Calculated properties

Q: What does CAM-B3LYP give for tetragonal Cu2BeCl4 [No. 121]?
A: The calculated largest energy gap near the Fermi level is 7.179 eV and the calculated energy of the lowest unoccupied state relative to the highest occupied state is 7.179 eV.

Task: estimate the DD-RSH-CAM result for a neutral F vacancy in LiBaAlF6 [P312] (27-atom cell).
Answer: calculated largest energy gap near the Fermi level 8.062 eV, calculated energy of the lowest unoccupied state relative to the highest occupied state 3.942 eV, net spin magnetic moment per cell 1 μB and highest spin moment of any atom 0.122 μB

Task: estimate the MGGAC result for the neutral cesium self-interstitial in cubic CsB3H3 [No. 225] (cell size N_atoms = 28) (remark: doubtful: the moment doesn't fit the electron count, so bands are partly filled on this k-mesh).
Answer: calculated largest energy gap near the Fermi level 3.913 eV and calculated energy of the lowest unoccupied state relative to the highest occupied state 0.000 eV

Task: estimate the HSE06 result for a tantalum-on-molybdenum substitution in tetragonal MoRb2OBr5 [No. 107] (1-in-4 replacement).
Answer: calculated largest energy gap near the Fermi level 2.437 eV, calculated energy of the lowest unoccupied state relative to the highest occupied state 2.437 eV, net spin magnetic moment per cell 3 μB and highest spin moment of any atom 0.481 μB

Task: estimate the HISS result for monoclinic VInO4 [No. 12].
Answer: calculated largest energy gap near the Fermi level 5.535 eV and calculated energy of the lowest unoccupied state relative to the highest occupied state 5.535 eV

Task: estimate the r2SCAN result for a two-dimensional crystal of SiS.
Answer: calculated largest energy gap near the Fermi level 0.486 eV and calculated energy of the lowest unoccupied state relative to the highest occupied state 0.486 eV

Q: What does HSE06 give for a lithium-on-cadmium substitution in double perovskite WCdBa2O6 (1-in-4 replacement)?
A: The calculated largest energy gap near the Fermi level is 4.271 eV, the calculated energy of the lowest unoccupied state relative to the highest occupied state is 0.000 eV and the highest spin moment of any atom is 0.049 μB.

Task: estimate the HSEsol result for a neutral oxygen vacancy (site 2 of 2) in rhombohedral ZrV2MgO6 [No. 146] (cell size N_atoms = 40) (remark: doubtful).
Answer: calculated largest energy gap near the Fermi level 0.960 eV

Task: estimate the HISS result for monoclinic CuScBaTe3 [No. 11].
Answer: calculated largest energy gap near the Fermi level 1.090 eV and calculated energy of the lowest unoccupied state relative to the highest occupied state 1.090 eV

Q: What does r2SCAN give for a neutral H vacancy in FrAsH [C2/m] (36-atom cell)?
A: The calculated largest energy gap near the Fermi level is 0.384 eV and the calculated energy of the lowest unoccupied state relative to the highest occupied state is 0.237 eV.

Measurements on GaSe (P63/mmc) find a band gap of 2.0 eV.
Q: What does HSE06+D3(BJ) give for beta-GaSe [No. 194]?
A: The calculated largest energy gap near the Fermi level is 1.448 eV and the calculated energy of the lowest unoccupied state relative to the highest occupied state is 1.448 eV.

Q: What does PBE0 give for a selenium-on-mercury substitution in tetragonal SnHgCu2Te4 [No. 121] (1-in-4 replacement)?
A: The calculated largest energy gap near the Fermi level is 1.205 eV and the calculated energy of the lowest unoccupied state relative to the highest occupied state is 1.205 eV.

Measurements on undoped Bi2TeO5 (Aem2) find a band gap of 3.21 eV.
Task: estimate the rVV10 result for Zr substituting for Bi (3-fold site) in Bi2TeO5 [Aem2] (1 in 8).
Answer: calculated largest energy gap near the Fermi level 2.054 eV and calculated energy of the lowest unoccupied state relative to the highest occupied state 0.000 eV

Task: estimate the HSE06 result for monoclinic Al2Ga2NP3 [No. 6].
Answer: calculated largest energy gap near the Fermi level 1.430 eV and calculated energy of the lowest unoccupied state relative to the highest occupied state 1.430 eV

Q: What does HSE06 give for monoclinic Al3In3As2Sb4 [No. 8]?
A: The calculated largest energy gap near the Fermi level is 0.433 eV and the calculated energy of the lowest unoccupied state relative to the highest occupied state is 0.433 eV.

Q: What does HSE06 give for orthorhombic ordered AlP0.2Sb0.8 [No. 44]?
A: The calculated largest energy gap near the Fermi level is 1.352 eV and the calculated energy of the lowest unoccupied state relative to the highest occupied state is 1.352 eV.

Task: estimate the B3LYP result for tetragonal Hf3Sr2BaO9 [No. 123].
Answer: calculated largest energy gap near the Fermi level 5.539 eV and calculated energy of the lowest unoccupied state relative to the highest occupied state 5.539 eV

Q: What does HISS give for neutral cadmium on the magnesium site (site 1 of 3) in monoclinic Zn3CdMg3O7 [No. 8] (cell size N_atoms = 28)?
A: The calculated largest energy gap near the Fermi level is 3.514 eV and the calculated energy of the lowest unoccupied state relative to the highest occupied state is 3.514 eV.

Q: What does HSE06 give for a tin-on-gallium substitution in orthorhombic ordered In0.5Ga0.5P0.75As0.25 [No. 42] (1-in-8 replacement)?
A: The calculated largest energy gap near the Fermi level is 1.100 eV and the calculated energy of the lowest unoccupied state relative to the highest occupied state is 0.000 eV.

In experiments on InCuS2 (I-42d), the band gap is 1.55 eV (chalcopyrite, single crystal, optical absorption).
Q: What does HSE06 give for chalcopyrite InCuS2?
A: The calculated largest energy gap near the Fermi level is 1.296 eV and the calculated energy of the lowest unoccupied state relative to the highest occupied state is 1.296 eV.

Experimentally, MgGeO3 (Pbca) has an optical gap of 5.68 eV (polycrystal, 295 K, diffuse reflectance).
Task: estimate the optB88-vdW result for clinopyroxene MgGeO3 [C2/c].
Answer: calculated largest energy gap near the Fermi level 2.839 eV and calculated energy of the lowest unoccupied state relative to the highest occupied state 2.839 eV

Task: estimate the HSE06 result for a tellurium-on-bismuth substitution (8-fold site) in orthorhombic Bi2ZnBa2 [No. 36] (1-in-12 replacement).
Answer: calculated largest energy gap near the Fermi level 0.296 eV and calculated energy of the lowest unoccupied state relative to the highest occupied state 0.000 eV

Q: What does PBEsol0 give for tetragonal Sr2As [No. 139] (remark: doubtful)?
A: The calculated largest energy gap near the Fermi level is 0.544 eV and the calculated energy of the lowest unoccupied state relative to the highest occupied state is 0.544 eV.

Q: What does HSE06+D3(BJ) give for a neutral S vacancy (site 1 of 4) in HfSn3S4Se4 [P3m1] (36-atom cell) (remark: doubtful)?
A: The calculated largest energy gap near the Fermi level is 0.573 eV, the net spin magnetic moment per cell is 0.500 μB and the highest spin moment of any atom is 0.022 μB.

When undoped As2Te3 (monoclinic, C2/m) is measured, the band gap is 1.0 eV (0 K).
Q: What does HSE06+D3(BJ) give for a vanadium-on-tellurium substitution (site 1 of 3) in α-As2Te3 (5.56% V doping) (remark: doubtful: the k-mesh, or the interpolation on it, may be too coarse)?
A: The calculated largest energy gap near the Fermi level is 0.252 eV and the calculated energy of the lowest unoccupied state relative to the highest occupied state is 0.252 eV.

Q: What does PBEsol+D3(BJ) give for orthorhombic Hg2RbF5 [No. 71]?
A: The calculated largest energy gap near the Fermi level is 1.339 eV and the calculated energy of the lowest unoccupied state relative to the highest occupied state is 1.339 eV.

Task: estimate the HSE06 result for a sulfur-on-nitrogen substitution (site 4 of 6) in trigonal Al3Ga2ScN6 [No. 156] (1-in-18 replacement) (remark: doubtful: the cell isn't fully relaxed).
Answer: calculated largest energy gap near the Fermi level 2.391 eV, calculated energy of the lowest unoccupied state relative to the highest occupied state 0.705 eV, net spin magnetic moment per cell 1 μB and highest spin moment of any atom 0.053 μB

Q: What does HSE06 give for a neutral indium vacancy (site 2 of 2) in monoclinic Al3In2BAs6 [No. 8] (cell size N_atoms = 36)?
A: The calculated largest energy gap near the Fermi level is 0.690 eV and the calculated energy of the lowest unoccupied state relative to the highest occupied state is 0.000 eV.

Q: What does HSE06 give for a chromium-on-magnesium substitution in orthorhombic MgB4 [No. 62] (1-in-8 replacement) (remark: doubtful: a hybrid seldom loses a moment, so this one has probably kept a false state from its start)?
A: The calculated largest energy gap near the Fermi level is 0.206 eV, the calculated energy of the lowest unoccupied state relative to the highest occupied state is 0.206 eV, the net spin magnetic moment per cell is 0.000 μB and the highest spin moment of any atom is 0.017 μB.

Task: estimate the GW (G₀W₀@r²SCAN) result for neutral cadmium on the aluminum site in aluminate sodalite Al6Cd4O12S (cell size N_atoms = 46).
Answer: calculated largest energy gap near the Fermi level 2.361 eV

Task: estimate the PBEsol result for neutral germanium on the silicon site (next to 4 Sn) in monoclinic ordered Sn0.5Ge0.1Si0.4 [No. 8] (cell size N_atoms = 30).
Answer: calculated largest energy gap near the Fermi level 0.229 eV and calculated energy of the lowest unoccupied state relative to the highest occupied state 0.229 eV

Task: estimate the r²SCAN+rVV10 result for a selenium-on-bromine substitution (next to 3 Mo) in trigonal ordered W0.5Mo0.5AsBr [No. 156] (1-in-8 replacement).
Answer: calculated largest energy gap near the Fermi level 0.473 eV and calculated energy of the lowest unoccupied state relative to the highest occupied state 0.000 eV